Q: What does PBE give for the $\mathrm{N_{O}}$ defect (site 4 of 4) in GeC$_{3}$O$_{8}$ (C2, monoclinic) (N doping level: 12.5%)?
A: The calculated widest gap near the Fermi level is 2.906 eV and the calculated gap between filled and empty levels is 0.650 eV.

Task: estimate the PBEsol result for an atomically thin sheet of ZnTiO$_{2}$Cl$_{2}$.
Answer: calculated widest gap near the Fermi level 2.122 eV and calculated gap between filled and empty levels 2.122 eV

Q: What does PBE0@PBE give for the $\mathrm{V_{Ge}}^{0}$ defect in SnGeO$_{4}$ (I$\bar{4}$m2, tetragonal) (30 atoms/cell)?
A: The calculated widest gap near the Fermi level is 3.076 eV and the calculated gap between filled and empty levels is 3.076 eV.

Task: estimate the LDA result for HfZrGe$_{2}$O$_{8}$ (I$\bar{4}$, tetragonal).
Answer: calculated widest gap near the Fermi level 3.789 eV and calculated gap between filled and empty levels 3.789 eV

Experimentally, TiO2 (anatase, I41/amd) has a band gap of 3.2 eV (bulk value).
Task: estimate the PBEsol result for TiO$_{2}$ (P6$_{4}$22, hexagonal).
Answer: calculated widest gap near the Fermi level 3.432 eV and calculated gap between filled and empty levels 3.432 eV

When GaAl2N3 (alloy, P63mc) is measured, the band gap is 4.87 eV (film, optical transmittance and reflectance).
Task: estimate the HSE06@PBE result for GaAl$_{2}$N$_{3}$ (Cmc2$_{1}$, orthorhombic).
Answer: calculated widest gap near the Fermi level 4.692 eV and calculated gap between filled and empty levels 4.692 eV

Q: What does r2SCAN give for ScAlSb2 (R3m)?
A: The calculated widest gap near the Fermi level is 1.098 eV and the calculated gap between filled and empty levels is 1.098 eV.

Task: estimate the PW91 result for the $\mathrm{V_{O}}^{0}$ defect in CaSO$_{4}$ (F$\bar{4}$3m, cubic) (24 atoms/cell).
Answer: calculated widest gap near the Fermi level 4.167 eV and calculated gap between filled and empty levels 4.167 eV